{"compound": "Hf3PdCoCuAl3", "space_group": "P-6", "method": "PET-OMat-S (machine-learned potential)", "volume [Å3/atom]": 16.4}
{"compound": "B1 ZrN", "measured": "volume 11.99 Å³/atom (diffraction)", "method": "DFT (PBEsol)", "volume [Å3/atom]": 11.8}
{"compound": "ordered ZnSiP0.5SbAs0.5", "space_group": "P1", "system": "P1 ordered phase, 50% dissimilar pairs", "method": "HSE06 hybrid DFT", "volume [Å3/atom]": 23.7}
{"compound": "PbSnO3", "space_group": "I4/mcm", "system": "biaxial ε_∥ = -1.5%, (001) plane", "measured": "unstrained PbSnO3 (Fd-3m): volume 15.39 Å³/atom (diffraction)", "method": "PET-MAD-S 1.6 (machine-learned potential)", "volume [Å3/atom]": 13.3}
{"compound": "Sc2BiSbO6", "space_group": "R3", "method": "HSE06 hybrid DFT", "volume [Å3/atom]": 14.8}
{"compound": "InBi", "space_group": "P4/nmm", "measured": "volume 29.88 Å³/atom (diffraction)", "method": "DFT (PBEsol)", "remark": "doubtful: it relaxed to a cell whose proportions differ from the given one's by over 8%", "volume [Å3/atom]": 29.1}
{"compound": "tetragonal SnO", "measured": "volume 17.46 Å³/atom (diffraction)", "method": "rev-vdW-DF2", "volume [Å3/atom]": 17.9}
{"compound": "VPt8", "space_group": "I4/mmm", "method": "r2SCAN meta-GGA", "volume [Å3/atom]": 15.0}
{"compound": "C6H2F4O2", "space_group": "P21/c", "system": "1 GPa", "method": "r²SCAN+D3(BJ)", "volume [Å3/atom]": 9.8}
{"compound": "SrWO4", "space_group": "I41/amd", "method": "r2SCAN meta-GGA", "volume [Å3/atom]": 17.0}
{"compound": "RuIrO4", "space_group": "Cmmm", "system": "under uniaxial strain of +2% in the [010] direction", "method": "r2SCAN meta-GGA", "volume [Å3/atom]": 10.7}
{"compound": "C6H12N3OP", "space_group": "R3m", "measured": "volume 7.89 Å³/atom (diffraction)", "method": "r²SCAN+rVV10", "volume [Å3/atom]": 7.7}
{"compound": "Co6N", "space_group": "P-31m", "system": "antiferromagnetic order between adjacent (0001) planes", "method": "DFT (PBEsol)", "volume [Å3/atom]": 9.6}
{"compound": "InGa6As7", "space_group": "R3m", "system": "-1.6% biaxial strain in the (0001) plane", "method": "PET-MAD-S 1.6 (machine-learned potential)", "volume [Å3/atom]": 23.1}
{"compound": "V2GaC", "space_group": "P63/mmc", "method": "HSE06 hybrid DFT", "volume [Å3/atom]": 11.6}
{"compound": "SrGa6", "space_group": "P4/mmm", "method": "rMS-RPBEl", "volume [Å3/atom]": 21.1}
{"compound": "Sr2Au3Ag4", "space_group": "Fmmm", "system": "under uniaxial strain of -0.75% in the [001] direction", "method": "HSE06 hybrid DFT", "volume [Å3/atom]": 22.1}
{"compound": "HfFe2Al", "space_group": "Fm-3m", "system": "under uniaxial strain of +1% in the [110] direction", "method": "DFT (PBEsol)", "volume [Å3/atom]": 13.2}
{"compound": "Ag3Co3Al", "space_group": "R3m", "method": "r2SCAN meta-GGA", "remark": "doubtful", "volume [Å3/atom]": 14.3}
{"compound": "ordered Ti0.25Zr0.75Rh", "space_group": "Pmmm", "method": "DFT (PBEsol)", "volume [Å3/atom]": 16.6}
{"compound": "Cu3AsSe4", "space_group": "P-43m", "method": "BEEF-vdW", "volume [Å3/atom]": 22.8}
{"compound": "Nb4IrRhAl6", "space_group": "P-3m1", "method": "PET-OMAD-S (machine-learned potential)", "volume [Å3/atom]": 15.3}
{"compound": "MnNi6Mg", "space_group": "P-6m2", "method": "r2SCAN meta-GGA", "volume [Å3/atom]": 11.5}
{"compound": "W2MoSi2", "space_group": "P4/mbm", "method": "DFT-LDA", "volume [Å3/atom]": 13.9}